Simulation summary

FO2Sb in Pnma
functional: r2SCAN
volume: 12.8 Å³ per atom

Co3FeK4O8 in P-4
functional: r2SCAN+U
volume: 15.0 Å³ per atom

Cl6RbTa in Fm-3m
functional: r2SCAN+rVV10
volume: 43.7 Å³ per atom

S2Se2SnTl4 in Cc
functional: r2SCAN+rVV10
volume: 29.6 Å³ per atom

I2Pt2Te in I-4m2
functional: r2SCAN+D4
volume: 30.5 Å³ per atom

Y2Ga3 in Immm
functional: PBE
volume: 22.0 Å³ per atom

B2EuH2O5 in Cm
functional: r2SCAN
volume: 10.0 Å³ per atom

BeO6P2 in P6222
functional: r2SCAN
volume: 23.4 Å³ per atom
observed: BeO6P2 (P21/c): volume 11.51 Å³/atom (diffraction)